{"compound": "Li2FeCl4", "space_group": "Cmmm", "method": "r²SCAN+rVV10", "largest atomic spin magnetic moment [Bohr magnetons]": 3.524}
{"compound": "Ga8SnGeO16", "space_group": "P-1", "method": "SCAN", "remark": "doubtful", "directionally averaged hole effective mass (harmonic mean) [m0]": 3.232}
{"compound": "beta-tin Si", "method": "SCAN", "density of states within about 0.2 eV of the Fermi energy [states/eV per atom]": 0.330, "Fermi velocity averaged over the Fermi surface [10⁵ m/s]": 12.98}
{"compound": "Co3Pt2Si10", "space_group": "I4/mmm", "system": "-1% biaxial strain in the (100) plane", "method": "DFT (PBEsol)", "density of states within about 0.4 eV of the Fermi energy [states/eV per atom]": 0.232, "strain energy per atom [meV atom⁻¹]": 2.668, "avg. in-plane stress (+ = tension) [GPa]": -3.058}
{"compound": "hexagonal BN", "system": "uniaxial strain ε = -2% along [11-20]", "method": "DFT (r2SCAN)", "remark": "doubtful", "directionally averaged hole effective mass (harmonic mean) [m0]": 0.987}
{"compound": "InGa3Se2S2", "space_group": "P3m1", "system": "+2% uniaxial strain along [11-20]", "method": "PBE+D3(BJ)", "cell volume per atom [Å^3/atom]": 24.5}
{"compound": "Hf3TiO8", "space_group": "P4/mmm", "method": "DFT (PBE)", "cell length a [Å]": 3.550, "c-axis lattice parameter [Å]": 10.04, "density ρ [g/cm^3]": 9.337, "average nearest-neighbor distance [Å]": 2.167}
{"compound": "β-Si3N4", "space_group": "P63/m", "system": "+0.75% biaxial strain in the (0001) plane", "method": "DFT (PBE)", "cell volume per atom [Å^3/atom]": 10.7, "measured": "unstrained Si3N4 (P63/m): volume = 10.39 Å³/atom (150 K, diffraction)"}
{"compound": "TaW3Se8", "space_group": "Pmm2", "system": "+1.5% (010) biaxial strain", "method": "PBE+D3(BJ)", "strain energy per atom [meV atom⁻¹]": 6.190, "avg. in-plane stress (+ = tension) [GPa]": 3.229}
{"compound": "VSnTe4", "space_group": "P2/m", "method": "vdW-DF-cx", "remark": "not the ground state", "magnetic moment per atom [μB per atom]": 0.15}
{"compound": "AlB2-type WB2", "method": "PET-OMat-S (machine-learned potential)", "cell volume per atom [Å^3/atom]": 8.9, "measured": "volume = 8.03 Å³/atom (diffraction)"}
{"compound": "Ti", "space_group": "Im-3m", "method": "DFT (LDA)", "remark": "doubtful: the cell is unstable against strain in DFT", "C11 [GPa]": 109.9, "C12 [GPa]": 124.5, "C44 [GPa]": 34.33}
{"compound": "Ge3Si", "space_group": "P3m1", "method": "rev-vdW-DF2", "calculated band gap [eV]": 0.15}
{"compound": "MnFe5Sn2Ge2", "space_group": "Cm", "system": "under uniaxial strain of +3% in the [100] direction, other dimensions fixed", "method": "DFT (PBE)", "average nearest-neighbor distance [Å]": 2.546, "min. Sn–1NN distance [Å]": 2.591, "distance from tin to the furthest atom in its first coordination sphere [Å]": 3.061}
{"compound": "AgAsS2", "space_group": "R-3m", "method": "PBE+D3(BJ)", "remark": "without LO-TO splitting", "highest optical phonon frequency at Γ [cm⁻¹]": 269}
{"compound": "MnAu2", "space_group": "I4/mmm", "method": "optB88-vdW", "magnetic moment per atom [μB per atom]": 1.35, "measured": "saturation moment per atom = 1.16 μB (tetragonal, in a saturating field, field-induced ferromagnetic state, extrapolated to infinite field and 0 K, magnetization)"}
{"compound": "CuAu-ordered InGaP2", "space_group": "P-4m2", "system": "+1.5% biaxial strain in the (001) plane", "method": "HSE06@PBE", "calculated lowest direct bandgap [eV]": 1.401, "measured": "unstrained Ga0.5In0.5P (alloy, F-43m): band gap = 1.92 eV (298 K, totally disordered alloy, near 1:1 Ga:In)"}
{"compound": "Cs2AuInBr6", "space_group": "Pmn21", "method": "DFT (PBE)", "enthalpy of formation [eV per atom]": -1.13}
{"compound": "cinnabar HgTe", "method": "PET-OMat-S (machine-learned potential)", "bulk modulus [GPa]": 12, "measured": "HgTe (F-43m): bulk modulus = 43.7 GPa (single crystal, 290 K, from measured single-crystal stiffnesses)"}
{"compound": "NbTaCo6", "space_group": "P4/mmm", "method": "SevenNet-l3i5 (machine-learned potential)", "Voigt–Reuss–Hill shear modulus [GPa]": 69.39, "Hill Young's modulus E_H [GPa]": 189.3, "C11 [GPa]": 303.7, "C12 [GPa]": 194.0, "C13 [GPa]": 196.1, "C33 [GPa]": 304.8}
{"compound": "YTaO4", "space_group": "P-4m2", "method": "MACE-MPA-0+D3(BJ) (machine-learned potential)", "remark": "without LO-TO splitting", "highest optical phonon frequency at Γ [cm⁻¹]": 672, "measured": "YTaO4 (C2/c): highest zone-centre phonon = 825 cm⁻¹ (powder, Raman at room temperature)"}
{"compound": "SnSi3O8", "space_group": "P-4m2", "method": "DFT (PBEsol)", "wavenumber of the lowest-lying optical phonon at the Brillouin zone centre (negative if imaginary) [cm⁻¹]": -131.3}
{"compound": "Si7Ge3Sn4", "space_group": "R3m", "method": "DFT (r2SCAN)", "cell volume per atom [Å^3/atom]": 24.5}
{"compound": "NaBiO2", "space_group": "R-3m", "method": "hybrid DFT (HSE06)", "calculated lowest direct bandgap [eV]": 2.582}
{"compound": "Sc3La", "space_group": "Fm-3m", "method": "DFT (PBE)", "cell volume per atom [Å^3/atom]": 27.6}
{"compound": "CdZnC4N4S4", "space_group": "I-4", "system": "+2.4% uniaxial strain along [001], other dimensions held", "method": "DFT (PBE)", "directionally averaged hole effective mass (harmonic mean) [m0]": 5.744}
{"compound": "Ta2Nb3C5", "space_group": "Immm", "system": "keeping the Ta2Nb3N5 lattice", "method": "DFT (r2SCAN)", "remark": "doubtful", "density of states within about 0.2 eV of the Fermi energy [states/eV per atom]": 0.309}
{"compound": "C", "system": "2D slab", "method": "DFT (PBEsol)", "wavenumber of the lowest-lying optical phonon at the Brillouin zone centre (negative if imaginary) [cm⁻¹]": 874.9}
{"compound": "Pt2Bi", "space_group": "P4/nmm", "system": "+0.5% (100) biaxial strain", "method": "DFT (PBE)", "c-axis lattice parameter [Å]": 7.498, "density ρ [g/cm^3]": 16.52, "average nearest-neighbor distance [Å]": 2.829, "min. Pt–1NN distance [Å]": 2.790, "distance from platinum to the furthest atom in its first coordination sphere [Å]": 2.966, "lattice strain perpendicular to the (100) planes [%]": -0.859}
{"compound": "InGaSe2", "system": "2D slab, keeping the InGaS2 lattice", "method": "GLLB-SC", "calculated lowest direct bandgap [eV]": 2.922}
{"compound": "perovskite KMgF3", "space_group": "Pm-3m", "method": "DFT (PBE)", "average high-frequency dielectric constant": 2.071, "directionally averaged long-wavelength refractive index": 1.439, "birefringence (n_e − n_o)": 0.000, "measured": "electronic permittivity = 1.85 (single crystal, infrared reflectivity at room temperature), refractive index = 1.392 (at 589 nm)"}
{"compound": "HfZr3Cu2", "space_group": "P2/m", "method": "DFT (PBE)", "cell length a [Å]": 6.046, "b-axis length [Å]": 4.546, "c-axis lattice parameter [Å]": 8.840, "density ρ [g/cm^3]": 8.296, "average nearest-neighbor distance [Å]": 2.844, "lattice angle β of the conventional cell [°]": 107.4}